Calculated properties

When Ba$_{2}$InSbSe$_{5}$ (No. 36) (uniaxial strain ε = +1.5% along [001]) is calculated with PBEsol, the theoretical electronic band gap is 0.76 eV. Experimentally, unstrained Ba2InSbSe5 (Cmc21) has an optical gap of 1.92 eV (at an unstated temperature).
We ran PBE on GaAl$_{3}$B$_{2}$P$_{6}$ (No. 8) (ε$_{biax}$ = -4.5% in the (100) plane) and found that its theoretical electronic band gap is 0.44 eV.
We ran GW (G0W0 from PBE) on wurtzite MgTe and found that its theoretical electronic band gap is 3.67 eV. Measurements on it find a band gap of 3.49 eV (β, wurtzite, direct).
We ran r2SCAN+rVV10 on ordered Hf$_{0.75}$Zr$_{0.25}$O$_{2}$ (No. 38) and found that its theoretical electronic band gap is 4.97 eV.
When KLaSn$_{2}$O$_{6}$ (No. 123) is calculated with PBE0, the theoretical electronic band gap is 3.82 eV.
We ran LAK on Sr2Zr2O3Se3 (Pmmm) (on the lattice of Sr2Zr2O3S3) and found that its theoretical electronic band gap is 0.88 eV.
We ran r2SCAN on TiAl$_{3}$ (No. 139) (at the lattice parameters of HfAl$_{3}$) and found that its theoretical electronic band gap is 0.00 eV. Measurements on unstrained TiAl3 (phase not stated) find a band gap of 0 eV (metallic, no gap).
When 51R-SiC (No. 160) (ε$_{biax}$ = -1% in the (0001) plane) is calculated with PBEsol, the theoretical electronic band gap is 1.82 eV. As measured, unstrained SiC (4H, P63mc) has a band gap of 3.2 eV (300 K).
We ran HSE06 on litharge (PbO) (ε$_{biax}$ = -1% in the (001) plane) and found that its theoretical electronic band gap is 1.92 eV. When unstrained PbO (tetragonal alpha-PbO, P4/nmm) is measured, the band gap is 1.9 eV (optical measurement).
We ran r2SCAN on InTe (Fm-3m) (-0.5% biaxial strain in the (001) plane) and found that its theoretical electronic band gap is 0.00 eV. Experimentally, unstrained InTe (I4/mcm) has a band gap of 0.22 eV (polycrystal, optical absorption).
We ran WC on CdSc$_{2}$O$_{4}$ (No. 227) and found that its theoretical electronic band gap is 2.65 eV.
We ran PBE on SiO2 (P6222) (+2% biaxial strain in the (0001) plane) and found that its theoretical electronic band gap is 5.45 eV. Measurements on unstrained SiO2 (quartz, P3121) find a band gap of 9.0 eV (approximate).
When CdTiPAs (No. 160) is calculated with HSE06, the theoretical electronic band gap is 1.12 eV.
We ran vdW-DF-C09 on Hf3TiS3Se5 (P3m1) (on the lattice of Hf3ZrS3Se5) (remark: doubtful: so small a gap may close between the k-points) and found that its theoretical electronic band gap is 0.07 eV.
We ran PBEsol on Sc2InN3 (P-3m1) and found that its theoretical electronic band gap is 0.97 eV.
We ran HSE06 on Sc$_{2}$AlN$_{3}$ (No. 164) and found that its theoretical electronic band gap is 1.47 eV.
When BaSrHf2O6 (P4/mmm) is calculated with LDA, the theoretical electronic band gap is 3.48 eV.
We ran PBE0 on Ag$_{3}$VO$_{4}$ (No. 15) and found that its theoretical electronic band gap is 2.76 eV.
When AlBN$_{2}$ (No. 160) (ε$_{biax}$ = +2% in the (0001) plane) is calculated with HSE06@PBE, the theoretical electronic band gap is 4.54 eV.
When fluorite-type SrF$_{2}$ is calculated with HSE06@PBE, the theoretical electronic band gap is 9.10 eV.
We ran PBE+rVV10L on ordered Sn$_{0.125}$Ge$_{0.875}$ (No. 8) (P = 1 GPa) and found that its theoretical electronic band gap is 0.00 eV. In experiments on Sn0.125Ge0.875 (alloy, Fd-3m), the band gap is 0.49 eV (film, 4 K, photoluminescence peak).
We ran r2SCAN+rVV10 on AlB$_{2}$P$_{3}$ (No. 63) and found that its theoretical electronic band gap is 0.64 eV.
When BAl$_{3}$PSbAs$_{2}$ (No. 38) is calculated with PBE, the theoretical electronic band gap is 0.91 eV.
We ran LDA on AgCuNiSn (No. 160) (P = 5 GPa) and found that its theoretical electronic band gap is 0.00 eV.